Calculated properties

Cd5Hg2S6Se [R3m] by Stillinger-Weber (force field) -> V/N 25.3 Å³ per atom
Ga2In3As3Sb2 [Imm2] by SevenNet-0 (machine-learned potential) -> V/N 29.7 Å³ per atom
Pt7Au2 [P-31m] by r²SCAN+rVV10 -> V/N 15.5 Å³ per atom
YScNb3C4 [Cm], +1.2% biaxial strain in the (001) plane by PET-OMAD-S (machine-learned potential) -> V/N 13.5 Å³ per atom
Si3Ge5 [R3m], (0001)-plane biaxial strain: +1.5% by DFT-r2SCAN -> V/N 22.3 Å³ per atom
WRe4Ta2 [C2/m] by HSE12s -> V/N 15.6 Å³ per atom
In5Pd [P4/mmm], +1.5% strain applied along the [110] axis by DFT-r2SCAN -> V/N 25.2 Å³ per atom
ReMoW2Se8 [Imm2], (010)-plane biaxial strain: +2% by rev-vdW-DF2 -> V/N 21.0 Å³ per atom
Sc3Mn2IrSnGe2 [Amm2] by DFT-PBEsol -> V/N 17.0 Å³ per atom
Sc2CrPd9 [P4/mmm] by PET-OMat-S (machine-learned potential) -> V/N 15.7 Å³ per atom
CaO2 [I41/amd] by DFT-PBEsol -> V/N 16.4 Å³ per atom
wurtzite MgTe [P63mc] by r²SCAN0 -> V/N 33.3 Å³ per atom [experiment: volume 33.00 Å³/atom (diffraction)]
Sn4Au5AgSb4 [P-1], under 2 GPa pressure by SOGGA -> V/N 22.9 Å³ per atom
HfScN [P-6m2] by DFT-PBEsol -> V/N 15.0 Å³ per atom
Ga2ZnMgBa [C2] by MACE-MPA-0 (machine-learned potential) -> V/N 24.5 Å³ per atom
CdMgS2 [P3m1] by PET-OMAD-S (machine-learned potential) -> V/N 23.6 Å³ per atom
Cr2MoC [Cmcm], -1.5% strain applied along the [100] axis by PET-OMat-S (machine-learned potential) -> V/N 10.6 Å³ per atom
Cd3HgZn4Se8 [R3m], at 3 GPa by SevenNet-0 (machine-learned potential) -> V/N 25.4 Å³ per atom
Zn3Hg2MgTe6 [Pmm2], under 3 GPa pressure by DFT-r2SCAN -> V/N 29.8 Å³ per atom
ZnMnPbF6 [P312] by DFT-r2SCAN -> V/N 14.9 Å³ per atom
PbSnFe10 [C2/m] by DFT-PBEsol -> V/N 12.6 Å³ per atom
Cu5AgNi2 [C2/m], (010)-plane biaxial strain: +2% by EAM (force field) -> V/N 12.7 Å³ per atom
Cu4MoTi3 [R-3m] by DFT-r2SCAN -> V/N 14.1 Å³ per atom
Hg2MgPb3Te6 [Cmmm], under 2 GPa pressure by DFT-PBEsol -> V/N 29.1 Å³ per atom